Computed values

When SnMnCu2S4 [Fmm2] is calculated with r2SCAN+rVV10, the magnetic moment per atom is 0.62 μB per atom. As measured, SnMnCu2S4 (I-42m) has a saturation moment per atom of 0.5875 μB (in a saturating field, 1.4 K, vibrating-sample magnetometry).
We ran DFT (r2SCAN) on the (1 1 0) facet of NiCoFe2 [Pmmm] (slab thickness = 6.1 Å) and found that its magnetic moment per atom is 2.04 μB per atom.